Th₃B₂N₃ in Cmmm, No. 65 was studied in r²SCAN, where its average volume per atom equals 14 Å³ per atom.

1T-VSe₂ was studied in r²SCAN+rVV10, where its formation energy equals -0.8 eV per atom.

Sr₂VO(PO₄)₂ in Cc, No. 9 was studied in r²SCAN, where its modulus of rigidity (G) equals 57 GPa and its Young's modulus equals 144 GPa.

Within r²SCAN, Sc4SiTe3 in P2/c is found to have a modulus of rigidity (G) of 41 GPa and a Young's modulus of 101 GPa.

Within r²SCAN, zinc phosphide (ZnP₂) in Imm2, No. 44 is found to have an average volume per atom of 19 Å³ per atom. In experiments on ZnP2 (P41212), the volume is 19.99 Å³/atom (diffraction).

Ti4C3 in C2/m was studied in r²SCAN+rVV10, where its formation energy equals -0.9 eV per atom.

Within r²SCAN+rVV10, hafnium titanium cadmium nitride (HfTiCdN) in P3̄m1, No. 164 (spin-paired calculation) is found to have an average volume per atom of 15 Å³ per atom.

A neutral Ag vacancy in yttrium silver telluride (YAgTe₂) in P4̄2₁m, No. 113 (Ag-rich chemical potentials) was studied in r²SCAN+rVV10, where its formation enthalpy equals 0.6 eV.